Simulation summary

| formula | space group | expt. | method | theoretical energy band gap [eV] |
|---|---|---|---|---|
| cubic Si<sub>4</sub>C<sub>3</sub> | I2<sub>1</sub>3 | - | r2SCANh | 2.85 |
| tetragonal ordered Cd<sub>0.5</sub>Zn<sub>0.5</sub>Se | P-4m2 | Cd0.5Zn0.5Se (alloy, F-43m): band gap = 2.1 eV (experimental value quoted from Adachi's 2009 compilation) | HSE06 | 1.84 |
| rhombohedral GeSe | R3m | GeSe (Pnma): band gap = 1.0 eV (single crystal, optical absorption) | HSE06 | 0.61 |
| cubic Y<sub>4</sub>N<sub>3</sub> | I-43m | - | PBEsol | 0.00 |